compound & space group & case & experiment & theory & remark & volume [Å³ per atom] \\
\hline
InGaNAs & P3m1 & - & - & PBEsol & - & 18.8 \\
ordered Zr$_{0.5}$Ti$_{0.5}$N & R$\bar{3}$m & (0001) plane strained biaxially by -0.8% & - & SevenNet-l3i5 (machine-learned potential) & - & 10.9 \\
KBa2Bi3O9 & P-3m1 & - & - & MACE-MPA-0 (machine-learned potential) & - & 16.7 \\
Ag$_{3}$CuAl$_{8}$ & C222 & (001) plane strained biaxially by -0.8% & - & EAM (force field) & - & 17.8 \\
ordered ZnSe$_{0.4}$Te$_{0.6}$ & Cm & - & - & PET-OMAD-S (machine-learned potential) & - & 25.6 \\
Ga$_{3}$Al$_{3}$N$_{5}$Sb & Cm & - & - & PET-OMAD-S (machine-learned potential) & - & 13.2 \\
orthorhombic PdSn & - & - & volume 18.74 Å³/atom (diffraction) & AM05 & - & 19.1 \\
BaCaNI & Pmm2 & - & - & PET-OMAD-S (machine-learned potential) & - & 32.7 \\
HgGaSe$_{2}$ & I$\bar{4}$2m & - & - & PBE & - & 25.8 \\
C40 vanadium disilicide & - & - & volume 12.82 Å³/atom (diffraction) & revTPSS & - & 12.4 \\
hcp titanium & - & (0001) plane strained biaxially by +2.4% & unstrained Ti (P63/mmc): volume 17.66 Å³/atom (diffraction) & PBEsol & - & 17.1 \\
Pb$_{2}$ZrSnO$_{6}$ & R3m & - & - & PBE & - & 14.7 \\
Li$_{5}$F$_{3}$Cl$_{2}$ & R$\bar{3}$m & at 6 GPa & - & r2SCAN & - & 10.3 \\
ordered Hf$_{0.25}$Zr$_{0.25}$Ti$_{0.5}$O$_{2}$ & I$\bar{4}$ & - & - & MACE-MPA-0 (machine-learned potential) & - & 11.0 \\
SnWO5 & Amm2 & - & - & MACE-MPA-0 (machine-learned potential) & - & 14.5 \\
ordered W$_{0.5}$Mo$_{0.5}$N & Pmm2 & -1.5% uniaxial strain parallel to [100] & - & PET-OMAD-S (machine-learned potential) & - & 9.9 \\
copper(II) metasilicate (CuSiO$_{3}$) & Pmn2$_{1}$ & - & CuSiO3 (R-3): volume 15.50 Å³/atom (diffraction) & PBE & - & 14.4 \\
Na2SnCSiO7 & P21/m & - & - & SevenNet-0 (machine-learned potential) & - & 13.8 \\
MgCr4S8 & R3m & +1.5% uniaxial strain along [11-20] & - & SevenNet-l3i5 (machine-learned potential) & doubtful & 18.6 \\
orthorhombic BaF2 & Pnma & - & BaF2 (Fm-3m): volume 19.86 Å³/atom (diffraction) & r2SCAN & - & 17.9 \\
ordered In$_{0.5}$Al$_{0.5}$Sb & P$\bar{4}$m2 & - & - & MACE-MPA-0 (machine-learned potential) & - & 32.8 \\
zinc tin trioxide (ZnSnO$_{3}$) & R32 & at 15 GPa & - & SevenNet-0 (machine-learned potential) & - & 11.0 \\
Ti$_{6}$GaBSb & P$\bar{6}$ & - & - & PBE & - & 16.1 \\
Mn$_{3}$PtN & R$\bar{3}$m & (10$\bar{1}$0) plane strained biaxially by +2% & unstrained Mn3PtN (Pm-3m): volume 12.53 Å³/atom (diffraction) & PET-OMat-S (machine-learned potential) & - & 12.9 \\
Na$_{4}$CuPdF$_{8}$ & P$\bar{1}$ & (100) plane strained biaxially by -0.8% & - & r2SCAN & - & 12.4 \\
Zr$_{4}$CoAu & I422 & - & - & PBE & - & 19.8 \\
Be$_{2}$YN$_{2}$Cl & P$\bar{6}$m2 & (0001) plane strained biaxially by -1.6% & - & PET-OMat-S (machine-learned potential) & - & 11.5 \\
Cu$_{3}$Se$_{2}$Te & P3m1 & (0001) plane strained biaxially by +2% & - & PBEsol & - & 20.8 \\
Li$_{3}$In & Fm$\bar{3}$m & - & - & revPBE & - & 19.1 \\
red copper oxide (Cu$_{2}$O) & Fm$\bar{3}$m & - & Cu2O (Pn-3m): volume 12.96 Å³/atom (diffraction) & PBE & - & 11.5 \\
Cu4Al3 & C2/m & -2% biaxial strain in the (001) plane & - & PBEsol & - & 12.6 \\
tetragonal zirconium trialuminide & - & at 7.5 GPa & ZrAl3 (I4/mmm) at ambient pressure: volume 17.26 Å³/atom (diffraction) & LDA & - & 15.7 \\